First-principles data

| crystal | space group | theory | mean atomic volume [Å3/atom] | measured |
|---|---|---|---|---|
| AsNb3P2 | No. 9 | GGA-PBEsol | 16.1 | - |
| K6Si2O7 | P21/c | GGA-PBE | 17.8 | volume = 17.05 Å³/atom (diffraction) |